Computed values

EAM (force field) predicts that TiTa<sub>4</sub>W<sub>5</sub> in P4/mmm, no. 123 (remark: without LO-TO splitting) has a top zone-centre optical mode of 249 cm⁻¹.
r²SCAN predicts that Ni<sub>Ru</sub> in Ti<sub>3</sub>Ru in Cmcm, no. 63 (1 in 8) has a substitution energy E<sub>sub</sub> of 0.98 eV.
HSE06 gives Ag substituting for Ca in CaPbHf2O6 in Imm2 (1 in 4) (remark: doubtful) a cell spin magnetic moment of 1 Bohr magnetons.
MACE-MPA-0+D3(BJ) (machine-learned potential) gives neutral Se<sub>i</sub> in Ca<sub>2</sub>Al<sub>2</sub>Se<sub>5</sub> in P-3m1, no. 164 (36-atom cell, from the pure elements) a formation enthalpy of 1.01 eV.
GAM predicts that RbMnVBr<sub>6</sub> in P312, no. 149 has a magnetic moment of 0.78 μ_B/atom.
r²SCAN+D3(BJ)-ATM+SOC gives neutral Va<sub>N</sub> (site 3 of 3) in ScHf<sub>4</sub>N<sub>5</sub> in R-3m, no. 166 (30-atom cell) a near-Fermi-level density of states (DOS, window half-width ≈ 0.4 eV) of 0.283 states/eV per atom.
r²SCAN predicts that the ZrNiGe (11-20) surface in P6<sub>3</sub>mc, no. 186 (4.1 Å film) has an average nearest-neighbor distance of 2.518 angstrom, a film thickness measured between the outermost atomic centers of 2.558 angstrom and a minimum atomic pair distance r<sub>min</sub> of 2.501 angstrom.
r²SCAN+D3(BJ) gives the BaSrMgIn (110) surface in F-43m, no. 216 (5.8 Å film) an electron work function of 2.55 eV.
PBEsol gives neutral Si<sub>Ni</sub> in SrNi<sub>2</sub>Si in Pmmn, no. 59 (32-atom cell, from the pure elements) a formation enthalpy of 0.20 eV.
PBEsol predicts that Zn<sub>Mg</sub> (site 1 of 2) in Mg<sub>3</sub>Pt<sub>12</sub>Ag in P4/mmm, no. 123 (1 in 6) has a near-Fermi-level density of states (DOS, window half-width ≈ 0.4 eV) of 0.765 states/eV per atom.
r²SCAN gives the BaNiSi (101) surface in P4/nmm, no. 129 (11.1 Å film) an average nearest-neighbor distance of 2.557 angstrom, a film thickness measured between the outermost atomic centers of 9.833 angstrom and a minimum atomic pair distance r<sub>min</sub> of 2.203 angstrom.
PBEsol predicts that Ag<sub>3</sub>AuAl<sub>4</sub>S<sub>2</sub>Te<sub>6</sub> in P1, no. 1 (remark: doubtful: the cell and its end members may not have kept one structure) has a mixing energy relative to Ag<sub>2</sub>Al<sub>2</sub>STe<sub>3</sub> and Au<sub>2</sub>Al<sub>2</sub>STe<sub>3</sub> in the P1 structure of 4.217 meV/atom.
PET-MAD-S 1.6 (machine-learned potential) gives a neutral Al vacancy (site 2 of 4) in Ti2TaAl9 in Fmmm (36-atom cell, from the pure elements) a formation enthalpy of 2.33 eV.
r²SCAN gives Ta<sub>3</sub>Nb<sub>2</sub>CN<sub>4</sub> in P3m1, no. 156 a unit cell dimension a of 2.966 angstrom and a unit-cell parameter c of 14.38 angstrom.
r²SCAN gives neutral La<sub>Au</sub> (site 2 of 3) in LaAu<sub>6</sub> in C2/c, no. 15 (28-atom cell) a near-Fermi-level density of states (DOS, window half-width ≈ 0.4 eV) of 0.364 states/eV per atom.
r²SCAN gives neutral Si<sub>Sc</sub> in Sc<sub>2</sub>Pt<sub>4</sub>AlSi<sub>3</sub> in P-4m2, no. 115 (40-atom cell) a near-Fermi-level density of states (DOS, window half-width ≈ 0.4 eV) of 0.449 states/eV per atom.
vdW-DF2 gives Ti<sub>6</sub>In<sub>2</sub>N in Fm-3m, no. 225 (remark: doubtful: it includes the strain energy of another functional's geometry) a ΔE<sub>f</sub> of -0.38 eV per atom.
r²SCAN gives the CaRhP (110) surface in I4<sub>1</sub>md, no. 109 (10.2 Å film) a near-Fermi-level density of states (DOS, window half-width ≈ 0.2 eV) of 0.371 states/eV per atom.
PBEsol gives a (101) film of Ag<sub>2</sub>In (about 8 Å thick ({610} on the underlying cubic axes), with Sn for the outermost In) an electron work function of 4.41 eV.
r²SCAN+rVV10 gives the (100) surface of Sr2MnO3F in P4/nmm (9.5 Å film) (remark: not the ground state) a near-Fermi-level density of states (DOS, window half-width ≈ 0.2 eV) of 0.074 states/eV per atom, an electron spin polarization in an energy window around E<sub>F</sub> of 100 % and a maximum spin magnetic moment on a single atom of 3.388 Bohr magnetons.
HSE06 predicts that the (100) surface of AgSbS2 in Pnma (12.3 Å film) has a computed direct band gap of 1.332 eV. As measured, bulk AgSbS2 (miargyrite, monoclinic, Cc) has a band gap of 1.72 eV (powder, diffuse reflectance spectroscopy).
PBEsol gives neutral Va<sub>Ru</sub> in BaRuRhP<sub>2</sub> in I-4m2, no. 119 (25-atom cell) a near-Fermi-level density of states (DOS, window half-width ≈ 0.4 eV) of 0.438 states/eV per atom.
GAM predicts that the Hf<sub>4</sub>NbN<sub>5</sub> (001) surface in I4/m, no. 87 (9.0 Å film) (remark: doubtful: it includes the strain energy of another functional's geometry) has an E<sub>surf</sub> of 1.15 J m⁻².
SevenNet-0 (machine-learned potential) predicts that AlGaSeSTe in Cc, no. 9 has a polycrystalline shear modulus in the Voigt-Reuss-Hill approximation of 12.98 GPa, a Hill-averaged Young's modulus of 31.85 GPa, a highest Gamma-point phonon wavenumber of the calculated cell of 371.5 cm⁻¹, a mixing energy relative to Ga<sub>2</sub>SeSTe and Al<sub>2</sub>SeSTe in the Cc structure of 6.073 meV/atom, a VRH Poisson's ratio of 0.227 and a polycrystalline longitudinal elastic wave velocity v<sub>l</sub> of 3.073 km s⁻¹.